First-principles data

MgZnTe2 (R3m) (+0.75% biaxial strain in the (0001) plane) was studied in DFT (PBEsol), where its calculated energy gap equals 1.27 eV.
Within GW (G0W0@HSE06), PbZn3S3Te (P3m1) is found to have a calculated energy gap of 1.03 eV.
Within r2SCAN+D3(BJ), Cd3Mg3S4Se2 (P3m1) is found to have a calculated energy gap of 2.21 eV.
Within OFR2, HfO (P-62m, hexagonal) is found to have a calculated energy gap of 0.00 eV.
beta-SbO2 (C2/c, monoclinic) was studied in DD-r2SCANH, where its calculated energy gap equals 4.27 eV. Measurements on SbO2 (Pna21) find a band gap of 3.26 eV (powder, UV-vis absorption at room temperature).
AlLa7 (Fm-3m, cubic) was studied in HSE06 hybrid DFT, where its calculated energy gap equals 0.00 eV.
ScZrN (P-6m2) was studied in HISS+SOC, where its calculated energy gap equals 0.00 eV.
Ta3Nb (P4/mmm, tetragonal) (cell parameters taken from NbMo3) was studied in DFT (PBEsol), where its calculated energy gap equals 0.00 eV.
Within PBEsol0, AlInPSb (R3m, rhombohedral) ([1-100] axis strained uniaxially by +2.4%) is found to have a calculated energy gap of 0.62 eV.
AlLaF6 (Fm-3m, cubic) was studied in rSCAN, where its calculated energy gap equals 7.35 eV.
corundum-type Ti2O3 (R-3c, rhombohedral) was studied in r2SCAN+D3(BJ)-ATM, where its calculated energy gap equals 0.00 eV. In experiments on Ti2O3 (R-3c), the band gap is 0.2 eV (corundum, approximate, semiconducting phase below 390 K).
Within DFT (PBEsol), Ca2SrBaSi2 (Pmn21, orthorhombic) is found to have a calculated energy gap of 0.19 eV.
Within HSE06 hybrid DFT, GeCu2O4 (C2/c, monoclinic) (uniaxially strained by +2.4% along [100], zero transverse strain) is found to have a calculated energy gap of 3.16 eV.
Within PBEsol+DMFT, VHf4S6Se4 (P3m1, trigonal) (cell parameters taken from Hf4ZrS6Se4) is found to have a calculated energy gap of 0.00 eV.
Within B1WC, AgLuFr2Br6 (Fm-3m, cubic) ([110] axis strained uniaxially by +1.5%) (remark: doubtful: the step to a band edge, which was taken from another method's bands, may not hold here) is found to have a calculated energy gap of 3.99 eV.
Within revTPSS, beta-Ge3N4 (P63/m, hexagonal) (+2.4% [1-100]/[11-20] shear strain) is found to have a calculated energy gap of 2.24 eV.